[HSE06] NaCd2InS4 (I-42m): volume = 26.1 Å³/atom
[r2SCAN] tetragonal Nb4O5 (P42/nmc, No. 137), ε_biax = -1.6% in the (110) plane: volume = 11.6 Å³/atom [observed: unstrained Nb4O5 (P42/nmc): volume = 11.83 Å³/atom (diffraction)]
[EAM (force field)] orthorhombic CoNi5 (Amm2, No. 38): volume = 11.0 Å³/atom
[SOGGA] monoclinic BaS6 (C2/c, No. 15): volume = 24.9 Å³/atom
[PET-MAD-S 1.6 (machine-learned potential)] triclinic CuAg3Hg2Si2S8 (P1, No. 1), external pressure of 1 GPa: volume = 21.2 Å³/atom
[HSE06] La2Al2Pb3Ge (P3m1), +0.8% uniaxial strain along [11-20]: volume = 28.4 Å³/atom
[r2SCAN] Mo2RhNi (P4/mmm): volume = 13.7 Å³/atom
[LDA] tetragonal Ca2Cu5Al2 (P4/mmm, No. 123): volume = 16.0 Å³/atom
[r2SCAN+D3(BJ)] trigonal NbW3S3Se5 (P3m1, No. 156): volume = 19.8 Å³/atom
[PBEsol] NbW2Al6 (C222), at 6 GPa: volume = 15.0 Å³/atom
[PET-OMat-S (machine-learned potential)] trigonal CoNi3Sn2 (P-3m1, No. 164), ε_biax = -3.6% in the (0001) plane: volume = 13.3 Å³/atom
[PBEsol] MnTe (P63/mmc), -1% biaxial strain in the (0001) plane: volume = 21.3 Å³/atom [observed: unstrained MnTe (P63/mmc): volume = 25.25 Å³/atom (diffraction)]
[GFN1-xTB (tight binding)] monoclinic Bi8TeSe3S2 (Pm, No. 6): volume = 27.2 Å³/atom
[LDA] tetragonal MnRhCoAl (P-42m, No. 111): volume = 11.9 Å³/atom
[PET-OMat-S (machine-learned potential)] tetragonal Ti4FeCo3 (I4/mmm, No. 139), I4/mmm ordering, 50% unlike pairs: volume = 13.1 Å³/atom
[PBEsol] trigonal In5GaP3Sb3 (P3m1, No. 156): volume = 28.9 Å³/atom
[r2SCAN] orthorhombic VRuFePt (Pmmm, No. 47) (remark: doubtful): volume = 13.7 Å³/atom
[PBEsol] orthorhombic Y2Zr2BiSb (Cmcm, No. 63): volume = 25.0 Å³/atom
[r2SCAN] tetragonal Ti5Ni3 (P4/mmm, No. 123), ε_biax = -1.2% in the (001) plane: volume = 14.2 Å³/atom
[PBEsol] Zr6In2N (P4/mmm), +0.5% uniaxial strain along [110]: volume = 19.5 Å³/atom
[PET-OMat-S (machine-learned potential)] hexagonal SrPd3Au2 (P6/mmm, No. 191): volume = 20.2 Å³/atom
[PET-OMat-S (machine-learned potential)] cubic ZrO2 (Fm-3m): volume = 11.2 Å³/atom [observed: volume = 11.34 Å³/atom (diffraction)]
[PET-OMat-S (machine-learned potential)] trigonal ScTa6Nb2 (P-3m1, No. 164): volume = 18.8 Å³/atom
[PET-OMat-S+D3(BJ) (machine-learned potential)] C7H5NO5 (P-1), +0.75% biaxial strain in the (001) plane: volume = 9.9 Å³/atom [observed: unstrained C7H5NO5 (P-1): volume = 9.91 Å³/atom (120 K, diffraction)]